| Crystal | Space group | Method | Remark | Result | experiment |
|---|---|---|---|---|---|
| MgZrPd | P-62m | MS0 | - | E_form -0.54 eV/atom | - |
| rhombohedral InPd₃NiSc | R3m, rhombohedral | PBEsol | without LO-TO splitting | highest phonon wavenumber at q = 0 (without LO–TO splitting) 329 cm^-1 | - |
| monoclinic Fe₃MoB₄ | Cc, monoclinic | r2SCAN | - | density ρ 7.169 g/cm^3; mean NN distance 1.978 Å; cell parameter a 5.940 Å; b-axis lattice constant 11.24 Å; c lattice constant 5.163 Å; lattice parameter β (conventional cell) 124.5 degrees | - |
| hexagonal TlZnTa₄C₂ | P6̄m2, hexagonal | PBEsol | - | atomic volume 14.8 Å3/atom | - |
| hexagonal AgCdCO₃H | P6̄m2, hexagonal | HSE06@PBE | - | calculated bandgap energy 3.04 eV | - |
| tetragonal NiMnYGe₂ | I4̄m2, tetragonal | PET-OMat-S (machine-learned potential) | - | lowest zone-center optical phonon frequency (negative if imaginary) 99.37 cm^-1 | - |
| hexagonal HgO | P6₃mc, hexagonal | PBEsol | doubtful: two programs disagree under PBEsol | atomic volume 17.5 Å3/atom | HgO (Imm2): volume = 16.13 Å³/atom (diffraction) |
| monoclinic SnMg₄Sr₄Ge₃ | Pm, monoclinic | PET-OMAD-S (machine-learned potential) | - | Voigt–Reuss–Hill shear modulus 30.30 GPa; Young's modulus (Voigt–Reuss–Hill average) 72.28 GPa; Voigt-Reuss-Hill Poisson ratio ν_VRH 0.193; isotropic aggregate V_P 4.371 km/s; polycrystalline transverse sound velocity 2.697 km/s; Debye temperature (elastic) 298.8 K | - |